InAlPAs (space group P3m1), -4.5% uniaxial strain along [1-100] by DSH → computed minimum direct band gap 1.942 eV
cubic MgZn3Te4 (space group P-43m), +3% biaxial strain in the (110) plane, other dimensions held by evGW0@r2SCAN → computed minimum direct band gap 2.294 eV; vs experimental value: unstrained MgZn3Te4 (alloy, F-43m): band gap = 2.4 eV (UV-vis-NIR transmittance)
InGeS3 (space group C2/m), -1% biaxial strain in the (001) plane by rVV10 → computed minimum direct band gap 0.853 eV
tetragonal In3GaN4 (space group I-42m), +3% biaxial strain in the (001) plane, other dimensions held by B3LYP → computed minimum direct band gap 0.976 eV
orthorhombic HgP2 (space group Pna21) by DFT (LDA) → computed minimum direct band gap 1.172 eV
rhombohedral CuScSi2O6 (space group R32) by optB86b-vdW → computed minimum direct band gap 1.259 eV
monoclinic LiSn2I5 (space group C2), +1% uniaxial strain along [100] by HSE12s+SOC → computed minimum direct band gap 1.746 eV
orthorhombic Ga5AlP6 (space group C222) by WC → computed minimum direct band gap 1.520 eV
Al3PAs2 (space group I-4m2), -0.8% biaxial strain in the (110) plane by rSCAN → computed minimum direct band gap 2.118 eV
tetragonal RbCsCaH4 (space group I4mm) by DFT-HSE06 → computed minimum direct band gap 4.196 eV
Al3GaC2O2 (space group Fmm2), +1.6% uniaxial strain along [010], other dimensions held by HISS → computed minimum direct band gap 2.863 eV, strain energy 2.758 meV/atom, tension-positive uniaxial stress 4.837 GPa
rhombohedral In4Se3S (space group R3m), -1% uniaxial strain along [11-20] by HSE06+D3(BJ) → computed minimum direct band gap 1.311 eV, strain energy 0.572 meV/atom, tension-positive uniaxial stress -0.674 GPa
monoclinic NaLiAu2F8 (space group C2/m) by DFT-HSE06 → computed minimum direct band gap 4.536 eV
ScAuGe (space group F-43m), +1.6% uniaxial strain along [111], other dimensions held by r2SCANh → computed minimum direct band gap 1.171 eV
PdTl2F6 (space group Fm-3m), -1.5% uniaxial strain along [110] by DFT (LDA) → computed minimum direct band gap 1.223 eV
orthorhombic tellurium(IV) oxide (space group Fdd2), +1.5% shear strain between [100] and [010] by revTPSS → computed minimum direct band gap 4.064 eV; vs experimental value: unstrained TeO2 (alpha-TeO2 (paratellurite), P41212): smallest direct gap = 3.79 eV (powder, diffuse reflectance spectroscopy)